[M06-SX] hexagonal Fe3UB2 (No. 191), +1.5% biaxial strain in the (0001) plane: density of states within about 0.2 eV of the Fermi level = 0.135 states/eV per atom
[TASK] orthorhombic Hg6Se4TeS (No. 21): theoretical band gap = 0.0 eV
[DFT (r2SCAN)] A15 AuTa3: Poisson's ratio (Hill average) = 0.337, longitudinal speed of sound in a polycrystal = 4.312 km/s, transverse speed of sound in a polycrystal = 2.139 km/s, elastic Debye temperature = 274.1 K
[DFT-PBEsol] tetragonal Pd4CdSr2Sb3 (No. 115): volume = 22 Å³ per atom
[HISS] orthorhombic carbon dioxide (CO2) (No. 60): theoretical band gap = 9.3 eV
[DFT (r2SCAN)] rhombohedral Ge3Si4C3 (No. 160), at 4.5 GPa: volume = 14 Å³ per atom
[DFT (r2SCAN)] orthorhombic Ru2ReY2 (No. 71): theoretical band gap = 0.0 eV
[HISS] rhombohedral Cu3Rh2Mo3 (No. 155): density of states within about 0.2 eV of the Fermi level = 0.521 states/eV per atom
[hybrid DFT (HSE06)] Ag2Cd2InGa (Pm), +1.2% biaxial strain in the (001) plane (remark: doubtful: it relaxed to a cell whose proportions differ from the given one's by over 8%): theoretical band gap = 0.0 eV
[DFT-PBEsol] Ba3Sr3Pb2SbGe3 (C2), -2% biaxial strain in the (010) plane: volume = 33 Å³ per atom
[rev-vdW-DF2] trigonal CaB2F8 (No. 164): volume = 12 Å³ per atom; vs experiment: CaB2F8 (Pbca): volume 12.56 Å³/atom (diffraction)
[DFT-PBEsol] LaCuSe3 (R-3c): theoretical band gap = 0.0 eV
[SevenNet-l3i5 (machine-learned potential)] tetragonal PbSr4Te5 (No. 139): shear modulus (Hill average) = 15.74 GPa, Young's modulus (Hill average) = 40.57 GPa, elastic constant C11 = 52.08 GPa, elastic constant C12 = 29.98 GPa, elastic constant C13 = 13.44 GPa, elastic constant C33 = 69.58 GPa
[BEEF-vdW] monoclinic Ge6Se5Te (No. 12) (remark: doubtful: the gap is so narrow that the bands may be inverted): electron effective mass = 0.18 electron masses
[DFT (LDA)] Pt4Rh (I4/m), on the lattice of Co4Rh: theoretical band gap = 0.0 eV
[DFT (r2SCAN)] NiVO4 (C2/m), +3% uniaxial strain along [010]: volume = 11 Å³ per atom
[PET-MAD-S 1.6+D3(BJ) (machine-learned potential)] GaSCl (P3m1): formation energy = -1.1 eV per atom
[DFT-PBEsol] cubic Al4CoZnO8 (No. 216): formation energy = -2.5 eV per atom
[DFT (r2SCAN)] Zn4Sn3SiP8 (C2), +2.4% biaxial strain in the (001) plane, other dimensions held: theoretical band gap = 1.2 eV
[DFT (LDA)] orthorhombic Fe3Ti5 (No. 65): volume = 13 Å³ per atom
[DFT (r2SCAN)] WIrNi4 (F-43m): volume = 12 Å³ per atom
[DFT-PBEsol] tetragonal Al4Co3Pt (No. 123): lowest optical phonon at the zone centre (negative if imaginary) = 69.48 cm⁻¹
[hybrid DFT (HSE06)] monoclinic Sn2Ca4S3O5 (No. 6), -0.5% biaxial strain in the (001) plane: lattice constant a = 6.623 Å, lattice constant b = 3.450 Å, lattice constant c = 10.95 Å, density = 3.925 g/cm³, mean distance to the nearest neighbour = 2.259 Å, shortest distance from Ca to its first shell of neighbours = 2.245 Å
[rev-vdW-DF2] TiTeSe2 (Pm), +3.6% uniaxial strain along [100], other dimensions held: uniaxial stress, positive in tension = 3.250 GPa
[HSE06+D3(BJ)] triclinic C12H16Cl2AuN4O2 (No. 2), +0.8% biaxial strain in the (001) plane: volume = 10 Å³ per atom
[r²SCAN+D3(BJ)] rhombohedral Bi2Sr3Se6 (No. 166), +1.2% uniaxial strain along [1-100]: volume = 30 Å³ per atom
[SevenNet-l3i5+D3(BJ) (machine-learned potential)] trigonal Ga2Mg2Te2Se3 (No. 164): shear modulus (Hill average) = 10.65 GPa, Young's modulus (Hill average) = 28.93 GPa, elastic constant C11 = 55.29 GPa, elastic constant C12 = 32.07 GPa, elastic constant C13 = 18.26 GPa, elastic constant C33 = 57.77 GPa
[DFT-PBEsol] tetragonal Au3BaSi (No. 129): formation energy = -0.6 eV per atom
[MGGAC] trigonal silver selenogallate (AgGaSe2) (No. 156): theoretical smallest direct gap = 1.328 eV; vs experiment: AgGaSe2 (I-42d): band gap 1.83 eV
[DFT (r2SCAN)] tetragonal Sn2AlNi9 (No. 123): volume = 12 Å³ per atom
[SCAN+rVV10] rhombohedral SiSb3 (No. 166): volume = 27 Å³ per atom
[hybrid DFT (HSE06)] orthorhombic Bi2TeO6 (No. 64), at 6 GPa: theoretical band gap = 2.9 eV